CuAlC2O6 (R-3), -0.75% biaxial strain in the (0001) plane | MACE-MPA-0 (machine-learned potential) (remark: without LO-TO splitting) | top zone-centre optical mode 1363 cm-1
MgZnO2 (R-3m), -1% biaxial strain in the (0001) plane | DFT-LDA (remark: without LO-TO splitting) | top zone-centre optical mode 563 cm-1
diamond-cubic Ge (Fd-3m) | optB86b-vdW (remark: without LO-TO splitting) | top zone-centre optical mode 275 cm-1; vs measured: highest zone-centre phonon 300.6 cm⁻¹ (diamond, Raman)
hexagonal I<sub>7</sub>SeTa<sub>3</sub> (P6<sub>3</sub>mc, no. 186), P = 2 GPa | PBE+D3(BJ) (remark: without LO-TO splitting) | top zone-centre optical mode 279 cm-1
PbNi3SnS2 (R-3m) | SevenNet-l3i5 (machine-learned potential) (remark: without LO-TO splitting) | top zone-centre optical mode 370 cm-1
L12 AgCu<sub>3</sub> (Pm-3m, no. 221), (001) in-plane biaxial strain of -2% | PET-OMat-S (machine-learned potential) (remark: without LO-TO splitting) | top zone-centre optical mode 227 cm-1
tetragonal As<sub>2</sub>Ga<sub>4</sub>InSb<sub>3</sub> (I-4m2, no. 119) | PET-OMAD-S+D3(BJ) (machine-learned potential) (remark: without LO-TO splitting) | top zone-centre optical mode 249 cm-1
triclinic Cl<sub>3</sub>In<sub>4</sub>P<sub>3</sub> (P-1, no. 2) | optB88-vdW (remark: without LO-TO splitting) | top zone-centre optical mode 398 cm-1
trigonal C<sub>6</sub>Si<sub>5</sub>Sn (P31m, no. 157) | DFT (PBEsol) (remark: without LO-TO splitting) | top zone-centre optical mode 862 cm-1
ScAlN2 (R3m) | DFT (PBE) (remark: without LO-TO splitting) | top zone-centre optical mode 674 cm-1
anatase titania (I4<sub>1</sub>/amd, no. 141), ε_[001] = +2%, uniaxial | DFT-LDA (remark: without LO-TO splitting) | top zone-centre optical mode 652 cm-1; vs measured: unstrained TiO2 (anatase, I41/amd): highest zone-centre phonon 639 cm⁻¹ (powder, Raman)
HfZrO4 (Pc), -0.5% biaxial strain in the (010) plane | r2SCAN meta-GGA (remark: without LO-TO splitting) | top zone-centre optical mode 758 cm-1
diamond (carbon), ε_[110] = -1.5%, uniaxial | DFT-LDA (remark: without LO-TO splitting) | top zone-centre optical mode 1361 cm-1; vs measured: unstrained C (diamond, Fd-3m): highest zone-centre phonon 1332 cm⁻¹ (single crystal, Raman)
Ba3VO5 (I4/mcm) | SevenNet-0 (machine-learned potential) (remark: without LO-TO splitting) | top zone-centre optical mode 718 cm-1
cubic Fe<sub>2</sub>ReSi (Fm-3m, no. 225) | SevenNet-0 (machine-learned potential) (remark: without LO-TO splitting) | top zone-centre optical mode 233 cm-1
3C-germanium carbide, (110) in-plane biaxial strain of -1.5% | DFT (PBEsol) (remark: without LO-TO splitting) | top zone-centre optical mode 687 cm-1
HfTi2NbO8 (Cmmm) | CHGNet 0.3.0 (machine-learned potential) (remark: without LO-TO splitting) | top zone-centre optical mode 644 cm-1
3C-gallium(III) phosphide | PBEsol+D3(BJ) (remark: without LO-TO splitting) | top zone-centre optical mode 376 cm-1; vs measured: highest zone-centre phonon 365 cm⁻¹ (zincblende, quoted experimental phonon frequency)
LiNiAl2 (Fm-3m), at 8 GPa | MACE-MPA-0 (machine-learned potential) (remark: without LO-TO splitting) | top zone-centre optical mode 526 cm-1
B2 ErZn (Pm-3m, no. 221) | CHGNet 0.3.0 (machine-learned potential) (remark: without LO-TO splitting) | top zone-centre optical mode 94 cm-1
Cs2BaTiS4 (P-3m1) | PET-OMat-S (machine-learned potential) (remark: without LO-TO splitting) | top zone-centre optical mode 247 cm-1
tetragonal CrHfN<sub>2</sub> (P4/mmm, no. 123) | MACE-MPA-0 (machine-learned potential) (remark: without LO-TO splitting) | top zone-centre optical mode 474 cm-1
tetragonal Ge<sub>3</sub>Sn (P-4m2, no. 115), (100) in-plane biaxial strain of +2% | DFT (PBE) (remark: without LO-TO splitting) | top zone-centre optical mode 234 cm-1
KBr, sheet | PET-MAD-S 1.6 (machine-learned potential) (remark: without LO-TO splitting) | top zone-centre optical mode 130 cm-1